With DFT (r2SCAN), we obtain for Mn5Ga3Ge2 in Cmcm, orthorhombic a volume of 15 Å³ per atom.
With DFT (r2SCAN), we obtain for Zn5Ge in Cmmm, orthorhombic a volume of 15 Å³ per atom.
With DFT (r2SCAN), we obtain for Cr3S4 in Fd-3m, cubic a volume of 18 Å³ per atom. Measurements on Cr3S4 (C2/m) find a volume of 15.71 Å³/atom (diffraction).
Calculations on CsLi2Cu2Br6 in P-1 with r²SCAN+rVV10 yield a volume of 27 Å³ per atom.